DFT results

rock-salt strontium telluride (space group Fm-3m), biaxial ε∥ = -0.8%, (001) plane by GW (G0W0@PBE) => computed bandgap 2.64 eV [observed: unstrained SrTe (Fm-3m): smallest direct gap 3.6 eV (optical spectroscopy)]
AlGa2PAs2 (space group Pm), biaxial ε∥ = +1%, (001) plane by HSE06@PBE => computed bandgap 1.78 eV
TaO2F (space group P4/mmm), -1.5% uniaxial strain along [110] by SCAN => computed bandgap 1.89 eV [observed: unstrained TaO2F (Pm-3m): optical gap 4.1 eV (powder, diffuse reflectance)]
Ag9InSnSb (space group P4mm), +2.4% uniaxial strain along [110] by r2SCAN+rVV10 => computed bandgap 0.00 eV
Ga3InP4 (space group P3m1), in the unit cell of InGa3As4 by DFT-LDA => computed bandgap 0.16 eV
Al2Ga3InN6 (space group Cm), +2% uniaxial strain parallel to [100] by PBE0@PBE => computed bandgap 3.53 eV
potassium tetrafluorogallate (KGaF4) (space group I-4m2) by B3LYP => computed bandgap 7.81 eV
GeSb2Se4, isolated sheet, in-plane strain: -0.75%, biaxial by HSE06@PBE (remark: doubtful: the step to a band edge, which was taken from another method's bands, may not hold here) => computed bandgap 0.62 eV
magnesium titanate (MgTiO3) (space group P4mm), under 2.5 GPa by HSE => computed bandgap 4.69 eV [observed: MgTiO3 (R-3) at ambient pressure: band gap 3.7 eV (298 K)]
BiMnS3 (space group C2/m) by r2SCANh => computed bandgap 0.85 eV
VTaN2 (space group P-6m2), biaxial ε∥ = +1%, (0001) plane by r2SCAN+SOC => computed bandgap 0.00 eV
cubic BTO (space group Pm-3m) by rSCAN => computed bandgap 2.32 eV [observed: band gap 3.41 eV (thermal gap from high-temperature equilibrium conductivity (above 600 C), conductivity minimum vs PO2)]
AlIn2AsSb2 (space group P3m1), biaxial ε∥ = -0.8%, (0001) plane by r2SCAN+SOC => computed bandgap 0.00 eV
Au3CsSe2 (space group P-3m1) by WC => computed bandgap 1.44 eV
TaAsI (space group P-6m2) by DFT-LDA => computed bandgap 0.00 eV
GeSiO4 (space group Cmmm), at 6 GPa by GW (G0W0@PBE) => computed bandgap 5.45 eV
zinc tin arsenide (ZnSnAs2) (space group R3m) by PBE+D3(BJ) => computed bandgap 0.00 eV [observed: ZnSnAs2 (sphalerite): band gap 0.7 eV (298 K, high-temperature form, approximate)]
PtHfSi (space group F-43m), in the unit cell of TiPtSi by GGA-PBE => computed bandgap 1.49 eV
Pt4C (space group Pm-3m), in the unit cell of Ir4C by GGA-PBE => computed bandgap 0.00 eV
WMoSe2Te2 (space group P-6m2) by r2SCAN+D3(BJ) => computed bandgap 0.39 eV
Mg2TlInH6 (space group P4/mmm), +1.2% biaxial strain in the (100) plane by HSE06@PBE => computed bandgap 0.60 eV
spinel V2AlO4 (space group Fd-3m), initial space group Fd-3m by HSE => computed bandgap 0.00 eV
SnZrPb2O6 (space group P4/mmm), in the unit cell of Pb2TiSnO6 by r2SCANh => computed bandgap 3.64 eV
AlGa2P3 (space group P3m1), biaxial ε∥ = +2.4%, (0001) plane by GGA-PBEsol => computed bandgap 1.16 eV
ZnMgO2 (space group R-3m), [0001] axis strained by -3%, remaining dimensions unchanged by HSE06@PBE => computed bandgap 4.74 eV [observed: Mg0.5Zn0.5O (alloy): band gap 4.5 eV (film, metastable solid solution)]
Sn2SSe, sheet, on the lattice of Ge2SSe by PBE0@PBE => computed bandgap 2.18 eV
Ni4In7Sb (space group R3m), -1.2% biaxial strain in the (0001) plane by DFT-LDA => computed bandgap 0.00 eV
MgKAs (space group P4/nmm) by DFT-LDA => computed bandgap 0.92 eV
molybdenum ditelluride (MoTe2), isolated sheet by PBE0@PBE => computed bandgap 2.29 eV
alane (AlH3) (space group Pnnm) by HSE06@PBE => computed bandgap 4.25 eV [observed: AlH3 (R-3c): optical gap 3.72 eV (powder, UV-vis diffuse reflectance absorption edge)]
Si5GeN8 (space group Cc), biaxial ε∥ = +2%, (001) plane by r²SCAN => computed bandgap 4.40 eV
2H-YCuO2 (space group P63/mmc), at 6 GPa by r2SCAN+rVV10 => computed bandgap 2.99 eV [observed: YCuO2 (phase not stated) at ambient pressure: optical gap 3.5 eV]